First-principles data

* Bi₂Se₃ [P31c], (10-10) in-plane biaxial strain of -1%: DFT (PBEsol) mean atomic volume 28 A^3/atom; vs measured: unstrained Bi2Se3 (R-3m): volume = 28.38 Å³/atom (diffraction)
* DyHO₂ [P2₁/m]: DFT (PBEsol) mean atomic volume 11 A^3/atom